Within AM05, NbWCo4 in F-43m (uniaxial strain ε = +3% along [001]) (remark: doubtful) is found to have a magnetic moment of 0.00 μB/atom.

NaBaTiBiO6 in F-43m was studied in r2SCAN (remark: doubtful), where its hole mass (harmonic mean over directions) equals 1.333 m_e.

MnZn3 in P63/mmc was studied in PBEsol, where its density of states within about 0.2 eV of the Fermi level equals 0.424 states/eV per atom, its spin polarisation near the Fermi level equals -19.00 % and its largest spin moment on one atom equals 2.999 μB. As measured, MnZn3 (α) has an ordered moment of 2.5 μB (for Mn, neutron diffraction).

Within PET-MAD-S 1.6+D3(BJ) (machine-learned potential), BiSb3Te6 in R3m (uniaxial strain ε = +2.4% along [1-100]) is found to have a volume of 33.6 Å³/atom.

ordered Al2Mg0.5Zn0.5O4 in F-43m (under biaxial strain of +1% in the (111) plane) was studied in HSE06@PBE, where its theoretical band gap equals 5.92 eV.

Within PBEsol, FeNi2 in I4/mmm (in the unit cell of PtNi2) is found to have a Drude plasma energy (along c) of 5.187 eV, a resistivity times mean free path, ρλ (mean over directions) of 7.423 10⁻¹⁶ Ω m², a resistivity times mean free path, ρλ (in the basal plane) of 6.118 10⁻¹⁶ Ω m² and a resistivity times mean free path, ρλ (along c) of 12.94 10⁻¹⁶ Ω m².

CaFeOS in Cmc21 (P = 8 GPa) was studied in revTPSS, where its largest spin moment on one atom equals 2.956 μB.

Within PBE, Si (elemental silicon) (remark: without LO-TO splitting) is found to have a highest zone-center phonon of 509 cm-1. In the lab, it shows a highest zone-centre phonon of 520.4 cm⁻¹ (diamond cubic, Raman spectroscopy).

Within GFN1-xTB (tight binding), ordered Ge0.625Si0.375 in P3m1 (P = 6 GPa) is found to have a volume of 21.9 Å³/atom.

W3GeSi5 in Fmm2 was studied in PBE, where its volume equals 14.0 Å³/atom.

Ta2NbCN2 in Ima2 was studied in AM05, where its density of states within about 0.4 eV of the Fermi level equals 0.233 states/eV per atom.

Sr3Ti2SnO9 in P-3m1 was studied in mBJ, where its electron effective mass equals 1.71 m_e.